DFT results

LDA gives PbZnSSe in P3m1 (remark: doubtful: the gap is so narrow that the bands may be inverted) a conduction-band effective mass of 0.30 m₀.

LDA gives MnPtAgAl in F-43m a formation enthalpy of -0.25 eV/atom.

r2SCAN predicts that V2Ta5C6Si in No. 160 (biaxial ε_∥ = +3%, (0001) plane) has a theoretical band-gap energy of 0.00 eV.

LDA predicts that a 2D slab of ScInSTe2 (ε_biax = -1% in plane) (remark: doubtful) has a VBM depth below vacuum of 4.93 eV.

r²SCAN+rVV10 predicts that BiSbS3 in No. 62 has a theoretical smallest direct gap of 1.370 eV.

When unstrained K2Si2O5 (Cc) is measured, the volume is 15.15 Å³/atom (150 K, diffraction). PBEsol predicts that K2Si2O5 in I41/a (+1% biaxial strain in the (110) plane) has a cell volume per atom of 16.5 Å³ per atom.

In the lab, unstrained ZnTe (F-43m) shows a volume of 28.22 Å³/atom (diffraction). LDA gives zinc telluride (ZnTe) (biaxial ε_∥ = -3%, (110) plane) a cell volume per atom of 26.4 Å³ per atom.

LDA gives W2SeTe3 in No. 156 (ε_[11-20] = +2.4%, uniaxial) an E(ε) − E(0) of 5.982 meV/atom and a uniaxial tensile stress (negative in compression) of 3.410 GPa.

PBE gives Sc2V2GeSi in P4mm (+1% uniaxial strain along [100]) a cell volume per atom of 16.9 Å³ per atom.

Measurements on InNa (Fd-3m) find a volume of 24.63 Å³/atom (diffraction). MACE-MPA-0 (machine-learned potential) gives InNa in No. 166 a cell volume per atom of 28.1 Å³ per atom.

SevenNet-0 (machine-learned potential) predicts that Cu4Cd3O7 in No. 44 has a frequency of the lowest Γ-point optical mode (negative values denote imaginary frequencies) of 41.61 cm-1.

When BaTiO3 (P4mm) is measured, the band gap is 3.3 eV (n-type). rSCAN predicts that orthorhombic barium titanate has a theoretical band-gap energy of 2.49 eV.